Calculated properties

scandium pyrogermanate [Fd-3m] was studied in r2SCAN0, where its computed energy gap equals 6.78 eV.

Within HSE06 with spin-orbit coupling, Cd3BeS4 [Pmn21] is found to have a computed energy gap of 2.74 eV.

barium disulfide [C2/c] was studied in HSE06, where its computed energy gap equals 2.71 eV. When BaS2 (C2/c) is measured, the band gap is 2.72 eV (nanostructure, diffuse reflectance).

ZnPtF6 [R-3] was studied in HSE06, where its computed energy gap equals 4.37 eV.

ordered HgGeAs0.5P1.5 [Cmm2] was studied in HSE06+D3, where its computed energy gap equals 0.00 eV.

Sc4GeTe4 [P-3m1] was studied in r2SCAN+D4, where its computed energy gap equals 0.00 eV.

ordered Mg0.5Hg0.5Te [R3m] was studied in r2SCAN, where its computed energy gap equals 0.61 eV.

Within HSE06, LiGeSbTe3 [P3m1] is found to have a computed energy gap of 1.08 eV.

Mg2ZnTe3 [Cc] was studied in HSE06, where its computed energy gap equals 2.93 eV.

Within HSE06, ordered Mg0.25Cd0.25Zn0.5S [I-4] is found to have a computed energy gap of 3.23 eV.

Within HSE06, γ-manganese selenide is found to have a computed energy gap of 3.28 eV. Experimentally, MnSe (P63mc) has a band gap of 3.5 eV (nanostructure, optical gap).

KWSbO6 [Ima2] was studied in r2SCAN+rVV10, where its computed energy gap equals 3.46 eV.

Ag3Sn2Ge3P6 [I-43m] was studied in r2SCAN, where its computed energy gap equals 0.33 eV.

InHf4N3 [P-6m2] was studied in r2SCAN, where its computed energy gap equals 0.00 eV.

Within r2SCAN, Cr3Si-type Zr3Hg is found to have a computed energy gap of 0.00 eV.

SrNi2Ge [P63/mmc] was studied in r2SCAN+rVV10, where its computed energy gap equals 0.00 eV.

Within HSE06, Sr3Nb2O8 [R-3m] is found to have a computed energy gap of 5.84 eV.

Within HSE06, MnBrF [Pmmn] is found to have a computed energy gap of 4.36 eV.

Within r2SCAN, YAlN2 [Pna21] is found to have a computed energy gap of 2.78 eV.

Within HSE06, MgCdO2 [Pna21] is found to have a computed energy gap of 2.90 eV.

pyrochlore holmium stannate was studied in r2SCANh (remark: 4f levels left out), where its computed energy gap equals 4.51 eV.

BaGdMo2N5 [P4/mmm] was studied in r2SCAN, where its computed energy gap equals 0.00 eV.

Zr6GaC4 [Cmcm] was studied in r2SCAN, where its computed energy gap equals 0.00 eV.

ordered ZnSn0.5Ge0.5P2 [I-4] was studied in HSE06, where its computed energy gap equals 1.90 eV.